Computed values

When C$_{18}$H$_{12}$N$_2$O$_2$ (P-1, #2) is calculated with HISS, the calculated band gap is 1.99 eV. When C18H12N2O2 (P-1) is measured, the optical gap is 2.1 eV (film, UV-Vis absorption onset).

We ran sX-LDA on CuSr$_2$O$_2$I (R-3m, #166) (-2.4% biaxial strain in the (0001) plane, other dimensions held) and found that its calculated band gap is 3.66 eV.

When Cu$_4$IrTi (F-43m, #216) is calculated with DFT-HSE06, the calculated band gap is 0.00 eV.

We ran DFT-PBEsol on InKP$_2$S$_7$ (C2, #5) (at 2 GPa) and found that its calculated band gap is 1.96 eV.

We ran DFT-HSE06 on ReSSe (Pm, #6) (on the lattice of WSSe) and found that its calculated band gap is 0.00 eV. Experimentally, unstrained ReSSe (alloy, P-1) has an optical gap of 1.39 eV (exciton peak in optical absorption).

When IrCr$_2$ (Fd-3m, #227) (-0.5% biaxial strain in the (001) plane) is calculated with DFT-HSE06, the calculated band gap is 0.00 eV.

When Zn$_5$CaSe$_2$Te$_4$ (P3m1, #156) is calculated with DFT-HSE06, the calculated band gap is 1.59 eV.

We ran DFT-HSE06 on MoOCl4 (I4) and found that its calculated band gap is 2.23 eV.

We ran DFT-PBEsol on GaMn$_5$ (Cmmm, #65) (+1% biaxial strain in the (001) plane) and found that its calculated band gap is 0.00 eV.

We ran BLYP on Au2B (Pnnm) (at 4 GPa) and found that its calculated band gap is 0.00 eV.

We ran DFT-HSE06 on Al$_4$CoMgO$_8$ (F-43m, #216) and found that its calculated band gap is 5.11 eV.

When SnAg$_4$ (C2/m, #12) is calculated with optB86b-vdW, the calculated band gap is 0.00 eV.

When C2H2N6O4 (P21/c) (at 6 GPa) is calculated with r2SCAN+D4, the calculated band gap is 3.19 eV.

We ran evGW0@r2SCAN on In$_3$ZnAsTe$_4$ (P1, #1) (P1 order with 39% unlike pairs) and found that its calculated band gap is 1.41 eV.

When Cu3Au-type SnPt$_3$ (+1% uniaxial strain along [111]) is calculated with r2SCAN-L, the calculated band gap is 0.00 eV.

When ScIr2Al (Fm-3m) is calculated with DFT-HSE06, the calculated band gap is 0.00 eV.

We ran LMBJ on SnHgAu$_2$SSe$_3$ (Cm, #8) (remark: doubtful: the gap is so narrow that the bands may be crossed or inverted) and found that its calculated band gap is 0.10 eV.

We ran DD-r2SCANH on Zn$_2$PbSrCl$_8$ (I-4, #82) and found that its calculated band gap is 6.66 eV.

We ran HSEsol on SnBaO$_3$ (Pm-3m, #221) (at 12 GPa) and found that its calculated band gap is 3.25 eV. When SnBaO3 (cubic perovskite, Pm-3m) at ambient pressure is measured, the band gap is 2.97 eV (single crystal, 300 K, STEM-EELS).

When C$_{10}$H$_{10}$Cl$_2$CdN$_6$O$_2$ (P-1, #2) is calculated with HSE12s, the calculated band gap is 3.95 eV.

We ran BEEF-vdW on B11 AuTi (+2% biaxial strain in the (001) plane) and found that its calculated band gap is 0.00 eV.

When Al$_3$Co$_3$Nb$_2$TaLi$_3$ (Imm2, #44) (Imm2 order with 100% unlike pairs) is calculated with DFT-r2SCAN, the calculated band gap is 0.81 eV.

We ran r2SCAN+rVV10 on C$_{10}$H$_7$F$_2$N$_3$O (P-1, #2) (at 2 GPa) and found that its calculated band gap is 3.15 eV.

We ran PBEsol+DMFT on PtNi3S6 (R-3) (R-3 order with 50% unlike pairs) and found that its calculated band gap is 0.00 eV.

When Hg$_2$SnPb$_2$Te$_5$ (R3m, #160) is calculated with DFT-HSE06, the calculated band gap is 0.00 eV.

When AuLaS$_2$ (Pnnm, #58) is calculated with DD-RSH-CAM, the calculated band gap is 2.78 eV.

We ran HSE12 on GaIn$_5$P$_3$Sb$_3$ (P3m1, #156) and found that its calculated band gap is 0.00 eV.

We ran DFT-r2SCAN on Zr$_2$SrBaO$_6$ (Imm2, #44) and found that its calculated band gap is 4.01 eV.

We ran DFT-HSE06 on PbGe2Si5 (Pmm2) (+2.4% uniaxial strain along [001], other dimensions held) and found that its calculated band gap is 0.35 eV.

We ran GW (G₀W₀@HSE06) on InGaB2As4 (P1) (+1.5% biaxial strain in the (001) plane, other dimensions held) and found that its calculated band gap is 0.71 eV.

We ran DFT-r2SCAN on Ni$_2$Rh$_5$Mn (I4/mmm, #139) and found that its calculated band gap is 0.00 eV.

When Ag$_6$CaGe$_2$ (P4/mmm, #123) is calculated with WC, the calculated band gap is 0.00 eV.